Calculations on the (100) surface of La2Ni2Zn (Immm) (6.5 Å film) with HSE06 yield a calculated energy gap of 0.00 eV.
With HSE12s, we obtain for the trigonal Zn6RhY2 (11-20) surface (P-3m1, trigonal) (8.4 Å film) a calculated energy gap of 0.00 eV.
Calculations on monoclinic Mg2TeS (Cm, monoclinic) with evGW@r²SCAN yield a calculated energy gap of 3.79 eV.
Calculations on the tetragonal CoTi4Zr (110) surface (P4/mmm, tetragonal) (8.3 Å film) with r2SCAN (remark: doubtful) yield a calculated energy gap of 0.00 eV.
Calculations on tetragonal GaIr2Sr2Si (P4mm, tetragonal) with SCAN yield a calculated energy gap of 0.00 eV.
Calculations on tetragonal NiRb2Br4Cl2 (I4/mmm, tetragonal) with HSE06 yield a calculated energy gap of 0.80 eV.
With LDA, we obtain for Ca6CuPtAu (P312) a calculated energy gap of 0.00 eV.
With LDA, we obtain for the monoclinic SrSeO3 (100) surface (P21/m, monoclinic) (8.4 Å film) a calculated energy gap of 3.88 eV.
With HSE06, we obtain for the tetragonal Ru2TaGe (100) surface (I4/mmm, tetragonal) (10.3 Å film) a calculated energy gap of 0.00 eV.
Calculations on a (110)-oriented slab of In4ZnCa (about 13 Å thick (on the ordered crystal's own axes), with Li for the outermost Ca) with HSE06 yield a calculated energy gap of 0.00 eV.
With r2SCAN, we obtain for the (010) surface of TiTaAl4 (Cmcm) (6.1 Å film) a calculated energy gap of 0.00 eV.
Calculations on orthorhombic CoBaO3 (Cmcm, orthorhombic) with HSEsol yield a calculated energy gap of 2.29 eV.
With optPBE-vdW, we obtain for the trigonal B4P3As (11-20) surface (P3m1, trigonal) (4.8 Å film) a calculated energy gap of 0.25 eV.
With HISS, we obtain for Pt4Pd5Zn (Pmmm) a calculated energy gap of 0.00 eV.
Calculations on the monoclinic V3Ti2Si4 (010) surface (P21/c, monoclinic) (9.6 Å film) with HSE06 yield a calculated energy gap of 0.00 eV.
Calculations on USbAsO6 (Cm) with HSE06+D3(BJ) yield a calculated energy gap of 2.86 eV.
Calculations on a (100)-oriented slab of Ga2Mo2Hf (about 10 Å thick (on the ordered crystal's own axes), with Sn for the outermost Ga) with r2SCAN yield a calculated energy gap of 0.00 eV.
Calculations on the orthorhombic AlAu2 (010) surface (Cmc21, orthorhombic) (17.7 Å film) with HSE06 yield a calculated energy gap of 0.00 eV. When bulk AlAu2 (phase not stated) is measured, the band gap is 0 eV (metallic, no gap).
With HSE06, we obtain for the tetragonal CaGe3 (101) surface (I4/mmm, tetragonal) (12.6 Å film) a calculated energy gap of 0.00 eV. As measured, bulk CaGe3 (I4/mmm) has a band gap of 0 eV (a metal, no gap).
Calculations on a sheet of Zr2TiSe6 (P-31m) (2 layers) with LDA (remark: doubtful: the gap is so narrow that the bands may be crossed or inverted) yield a calculated energy gap of 0.04 eV.
With HSE06, we obtain for a (11-20)-oriented slab of PtCo3Rh (about 8 Å thick, with Cu for the outermost Rh) a calculated energy gap of 0.00 eV.
With optB88-vdW, we obtain for monoclinic Zr2HfS2Se4 (Cm, monoclinic) a calculated energy gap of 0.55 eV.
Calculations on monoclinic Ag5Au6Ge (C2/m, monoclinic) with HSE06 yield a calculated energy gap of 0.00 eV.
Calculations on monoclinic Al2MgBa2As4 (C2/m, monoclinic) with r²SCAN+rVV10 yield a calculated energy gap of 0.59 eV.
With HSE06, we obtain for La4Cu2O (I4/mmm) a calculated energy gap of 0.00 eV.
With r²SCAN-L, we obtain for tetragonal Zn4Se3Te (I-42m, tetragonal) a calculated energy gap of 1.49 eV.
With r²SCAN+D4, we obtain for orthorhombic BiSr8Sb3O2 (Amm2, orthorhombic) (remark: doubtful: a reported test of magnetic order or of stability may not show what is said of it) a calculated energy gap of 1.34 eV.
With PBEsol, we obtain for monoclinic BaSi2 (C2/m, monoclinic) a calculated energy gap of 0.00 eV. When BaSi2 (Pnma) is measured, the band gap is 1.24 eV (diffuse reflectance).
Calculations on orthorhombic NbTa3Se8 (Imm2, orthorhombic) with rev-vdW-DF2 yield a calculated energy gap of 0.00 eV.
Calculations on the (010) surface of Ca3Zn4 (Immm) (8.8 Å film) with PBEsol yield a calculated energy gap of 0.00 eV.
Calculations on monoclinic Zn2Cu4Y3 (C2/m, monoclinic) with vdW-DF3-opt2 yield a calculated energy gap of 0.00 eV.
Calculations on the (100) surface of Pd7Ni5 (C2/m) (10.9 Å film) with r2SCAN yield a calculated energy gap of 0.00 eV.